{"formula": "orthorhombic Ti2GeO6", "sg": "C222, no. 21", "xc": "PET-OMAD-S (machine-learned potential)", "volume per atom [Å^3/atom]": 18.7}
{"formula": "cubic Ta2MoLi", "sg": "Fm-3m, no. 225", "xc": "PBE", "formation energy [eV atom⁻¹]": 0.21}
{"formula": "rhombohedral ordered In1.5Ga0.5S3", "sg": "R3, no. 146", "xc": "PBEsol", "hole eff. mass (directional harmonic avg.) [m0]": 0.641}
{"formula": "monoclinic aluminium niobate", "sg": "P2/c, no. 13", "xc": "WC", "lowest q = 0 optical phonon frequency ν_opt (minus sign if imaginary) [cm-1]": 156.4}
{"formula": "tetragonal HfMoSe5", "sg": "I4mm, no. 107", "xc": "PET-MAD-S 1.6 (machine-learned potential)", "remark": "without LO-TO splitting", "maximum zone-center phonon frequency (no LO-TO splitting) [cm-1]": 292}
{"formula": "Sn2ZrHfO6", "sg": "P4/mmm", "xc": "MACE-MPA-0 (machine-learned potential)", "formation energy [eV atom⁻¹]": -2.50}
{"formula": "L12 Pt3Cd", "xc": "r2SCAN", "density of states within about 0.2 eV of the Fermi energy [states/eV per atom]": 0.893, "Fermi velocity averaged over the Fermi surface [10⁵ m/s]": 4.468, "Hill shear modulus [GPa]": 57.60, "E_Hill [GPa]": 158.4, "elastic modulus C11 [GPa]": 262.0, "elastic modulus C12 [GPa]": 187.1}
{"formula": "monoclinic Au2AsPO8", "sg": "C2, no. 5", "xc": "PBE", "remark": "doubtful", "c-axis lattice parameter [Å]": 7.825}
{"formula": "monoclinic Li2Ba2Cd3Sn3", "sg": "Cm, no. 8", "xc": "PBE", "density of states within about 0.2 eV of the Fermi energy [states/eV per atom]": 0.459}
{"formula": "tetragonal GeZrN2", "sg": "P4/mmm, no. 123", "xc": "PBEsol", "elastic modulus C13 [GPa]": 108.9, "elastic modulus C33 [GPa]": 369.3, "elastic modulus C44 [GPa]": 46.72, "Poisson's ratio from the Hill-averaged bulk and shear moduli": 0.318, "v_L (polycrystal) [km s⁻¹]": 6.768, "polycrystalline transverse sound velocity [km s⁻¹]": 3.499}
{"formula": "PtTe2", "sg": "P-3m1", "xc": "r²SCAN+rVV10", "remark": "without LO-TO splitting", "maximum zone-center phonon frequency (no LO-TO splitting) [cm-1]": 169}
{"formula": "GeSi15", "sg": "Amm2", "case": "+1% biaxial strain in the (010) plane", "xc": "CHGNet 0.3.0 (machine-learned potential)", "volume per atom [Å^3/atom]": 20.9}
{"formula": "TiCu", "sg": "P63/mmc", "measured": "TiCu (P4/mmm): volume 14.08 Å³/atom (diffraction)", "xc": "EAM (force field)", "remark": "doubtful: it relaxed to a cell whose proportions differ from the given one's by over 8%", "volume per atom [Å^3/atom]": 15.0}
{"formula": "trigonal Hf3V2Se10", "sg": "P-3m1, no. 164", "xc": "PBE+D3(BJ)", "volume per atom [Å^3/atom]": 22.1}
{"formula": "tetragonal Fe2CoNi", "sg": "P4/mmm, no. 123", "xc": "PBEsol", "magnetic moment [Bohr magnetons per atom]": 1.79}
{"formula": "orthorhombic perovskite barium titanium oxide", "case": "(010) biaxial strain, ε = -1.5%", "measured": "unstrained BaTiO3 (orthorhombic perovskite, Amm2): static permittivity 800 (213 to 268 K, approximate, below 100 MHz)", "xc": "PBE", "static dielectric constant κ": 55.6}
{"formula": "CsKBrI", "sg": "P4mm", "case": "-1% biaxial strain in the (100) plane", "xc": "PBEsol", "strain energy E_s [meV atom⁻¹]": 0.437, "mean in-plane normal stress in the tension-positive convention [GPa]": -0.140}
{"formula": "trigonal ordered In0.25Ga0.75Se", "sg": "P3m1, no. 156", "xc": "PBE+D3(BJ)", "hole eff. mass (directional harmonic avg.) [m0]": 0.187}
{"formula": "NbSi6C7", "sg": "R3m", "xc": "MACE-MPA-0 (machine-learned potential)", "remark": "without LO-TO splitting", "maximum zone-center phonon frequency (no LO-TO splitting) [cm-1]": 854}
{"formula": "cubic BaBF4I", "sg": "F-43m, no. 216", "case": "lattice parameters set to SrBF4I values", "xc": "PBE", "remark": "without LO-TO splitting", "maximum zone-center phonon frequency (no LO-TO splitting) [cm-1]": 988}
{"formula": "cubic Mg4VN4", "sg": "P-43m, no. 215", "xc": "LDA", "density of states within about 0.2 eV of the Fermi energy [states/eV per atom]": 0.368, "spin polarization ratio near the Fermi energy [%]": 93.46, "largest single-site spin moment (m_max) [μ_B]": 0.897}
{"formula": "AgSn2Sb2", "sg": "P-3m1", "case": "at 2 GPa", "xc": "PBEsol", "density of states within about 0.2 eV of the Fermi energy [states/eV per atom]": 0.500}
{"formula": "monoclinic PtPdNi2Si4", "sg": "Pm, no. 6", "case": "(100) biaxial strain, ε = -2%", "xc": "PBE", "length of lattice vector a [Å]": 5.519, "lattice constant b [Å]": 3.380, "c-axis lattice parameter [Å]": 5.758, "density [g/cm3]": 8.213, "mean NN distance [Å]": 2.325, "shortest Pt–neighbor distance in the first coordination shell [Å]": 2.411}
{"formula": "CoAl2", "sg": "I4/mmm", "xc": "r2SCAN", "formation energy [eV atom⁻¹]": -0.37}